Task: estimate the HSE result for Ga8PAs7 in Cm.
Answer: calculated maximum gap around the Fermi energy 1.464 eV and calculated HOMO-LUMO energy gap ΔEHL 1.464 eV

Q: What does DD-r²SCANH give for thallium-site indium in LiTlZnSe2 in P3m1 (doped with 25% indium)?
A: The calculated maximum gap around the Fermi energy is 1.604 eV and the calculated HOMO-LUMO energy gap ΔEHL is 1.604 eV.

Q: What does HSE give for indium-site tin (site 1 of 3) in In5Ga2N7 in I-4m2 (doped with 10% tin)?
A: The calculated maximum gap around the Fermi energy is 0.505 eV and the calculated HOMO-LUMO energy gap ΔEHL is 0.000 eV.

Task: estimate the HISS result for phosphorus-site antimony in Ag5PO4Se in P4/nmm (on 1 of 4 sublattice sites).
Answer: calculated maximum gap around the Fermi energy 1.632 eV and calculated HOMO-LUMO energy gap ΔEHL 1.632 eV

Q: What does HISS give for copper-site zinc in K2CuNbS4 in Fddd (on 1 of 4 sublattice sites)?
A: The calculated maximum gap around the Fermi energy is 2.183 eV, the calculated HOMO-LUMO energy gap ΔEHL is 0.838 eV, the total spin magnetic moment of the cell is 1 μB and the highest spin moment of any atom is 0.573 μB.

Q: What does GGA-PBEsol give for neutral hydrogen in an interstitial position in β-platinum dioxide in Pnnm (supercell size: 24 atoms)?
A: The calculated maximum gap around the Fermi energy is 0.528 eV and the calculated HOMO-LUMO energy gap ΔEHL is 0.000 eV.
When PtO2 (P-3m1) is measured, the band gap is 1.8 eV (nanostructure, quoted from Jin et al.).

Task: estimate the HSE06+D3(BJ) result for CaPS3 in R-3.
Answer: calculated maximum gap around the Fermi energy 3.763 eV and calculated HOMO-LUMO energy gap ΔEHL 3.763 eV

Task: estimate the HSE result for iridium-site cadmium in Sr4IrO6 in R-3c (on 1 of 4 sublattice sites).
Answer: calculated maximum gap around the Fermi energy 1.567 eV, calculated HOMO-LUMO energy gap ΔEHL 0.234 eV, total spin magnetic moment of the cell 5 μB and highest spin moment of any atom 1.188 μB